DFT results

AlGaCl6 (C2), sheet, 1 layer by PBE+D3(BJ) (remark: doubtful) => hole effective mass (harmonic mean over directions) 1.081 m₀
In$_2$TeSe (P6$_3$mc), 2D slab, 1L by HSE06@PBE (remark: doubtful) => ionization energy 5.71 eV
LiNiO$_6$I (P312) by PBE (remark: doubtful) => ε$_∞$ (isotropic average) 6.405, n$_∞$ (orientational average) 2.531
O3-type sodium chromium disulfide, (11$\bar{2}$0) face, film 5.3 angstroms in thickness by BLYP => largest atomic spin magnetic moment 2.902 μB
LuYO$_3$ (P3m1), (11$\bar{2}$0) face, film 7.2 angstroms in thickness by MACE-MPA-0 (machine-learned potential) => E$_{surf}$ 1.36 J m⁻²
GeSi2N4 (Pm), Ga substituting for Ge (site 1 of 2), 1 in 4 by PBEsol => substitution energy 1.05 eV
TiNb$_2$Al$_9$ (C2/m), neutral C in an interstitial position (C$_\text{i}$), supercell size: 36 atoms by PBEsol => density of states within about 0.4 eV of the Fermi energy 0.232 states/eV per atom
Ga$_3$AlO$_6$ (Cm), neutral Li in an interstitial position (Li$_\text{i}$), supercell size: 30 atoms by revPBE+D3(BJ) => calculated largest eigenvalue gap in the neighborhood of the Fermi level 2.798 eV, calculated HOMO-LUMO gap 0.000 eV; vs experiment: Al0.5Ga1.5O3 (alloy, monoclinic beta, C2/m): band gap 5.15 eV (film, XPS energy loss onset)
MoMn (Cmmm), (010) surface, 12.7 Å film by PBEsol => mean nearest-neighbour distance 2.540 Å, separation of the film's two opposite outermost atomic planes 10.60 Å, minimum atomic pair distance r$_{min}$ 2.523 Å
Mg$_2$Sn$_2$As$_3$ (R3m), (11$\bar{2}$0) face, film 10.1 angstroms in thickness by LDA => workfunction 4.45 eV
GaAl3S6 (Cm), (010) surface, 5.4 Å film by PBEsol => ionization energy 5.90 eV
rock-salt BaSe (Fm-3m), (110) surface, 4.7 Å film by r2SCAN (remark: doubtful: it includes the strain energy of another functional's geometry) => E$_{surf}$ 0.55 J m⁻²
YLaSi$_2$O$_7$ (C2) by MACE-MPA-0 (machine-learned potential) => average volume per atom 14.1 Å³ per atom
chalcopyrite silver thiogallate, (110) face, film 5.9 angstroms in thickness by PBE => electron affinity (EA) 4.17 eV
SnGe$_3$Te$_4$ (Cm), neutral Te vacancy (V$_\text{Te}$) (site 2 of 3), 24-atom cell, chemical potentials of the pure elements by PET-MAD-S 1.6 (machine-learned potential) => defect formation enthalpy ΔH$_f$ 1.65 eV
alpha-GeSe (Pnma), sheet, 3 layers by rev-vdW-DF2 => mean nearest-neighbour distance 2.561 Å, vertical distance between the top and bottom atoms 13.66 Å, mean interlayer distance 5.537 Å